Computed values

According to HSE06, CsCuSeO<sub>3</sub> [P2<sub>1</sub>/m] has a computed electronic band gap of 4.11 eV.
According to r2SCAN+rVV10, BaMg<sub>2</sub> [Fd-3m] has a computed electronic band gap of 0.00 eV.
According to r2SCAN+D4, rhombohedral antimony(III) iodide [R-3] has a computed electronic band gap of 2.31 eV. Experiment gives it a band gap of 2.3 eV.
According to r2SCAN+rVV10, ZrSb<sub>2</sub> (zirconium diantimonide) [P4/nmm] has a computed electronic band gap of 0.00 eV.
According to r2SCAN+rVV10, RbTlIn<sub>3</sub>Br<sub>5</sub> [P1] has a computed electronic band gap of 2.12 eV.
At the an optimally tuned hybrid with spin-orbit coupling level, AgGaSiTe<sub>4</sub> [I-4] shows a computed electronic band gap of 1.75 eV.
At the G0W0 with spin-orbit coupling level, tetragonal Na<sub>2</sub>ZnSnS<sub>4</sub> shows a computed electronic band gap of 3.72 eV. Experimentally, it has a band gap of 3.1 eV (tetragonal).
At the r2SCAN level, HfTa<sub>4</sub>C<sub>5</sub> (tetratantalum hafnium pentacarbide) [I4/mmm] shows a computed electronic band gap of 0.00 eV.
At the HSE06 level, Ba15SrTi16O48 [R3m] shows a computed electronic band gap of 3.80 eV.
According to DD-RSH-CAM with spin-orbit coupling, Rb2SnI2Br4 [I4/m] has a computed electronic band gap of 2.89 eV.
At the r2SCAN+rVV10 level, Y3Ru2Ge3 [Cmcm] shows a computed electronic band gap of 0.00 eV.
At the HSE06 level, SnNb<sub>2</sub>O<sub>6</sub> (tin niobate) [R3] shows a computed electronic band gap of 3.23 eV. As measured, SnNb2O6 (C2/c) has a band gap of 2.4 eV.
According to HSE06, RhReAs2Te2 [Pc] has a computed electronic band gap of 0.62 eV.
According to HSE06, CuAlCl4 [Pna21] has a computed electronic band gap of 4.61 eV. When CuAlCl4 (P-42c) is measured, the optical gap is 4.39 eV (powder, diffuse reflectance).
According to G0W0 with spin-orbit coupling, CsGeAs<sub>3</sub>O<sub>6</sub> [R3m] has a computed electronic band gap of 4.20 eV.
At the r2SCAN+rVV10 level, HfOS (hafnium oxysulfide) [P4/nmm] shows a computed electronic band gap of 1.46 eV.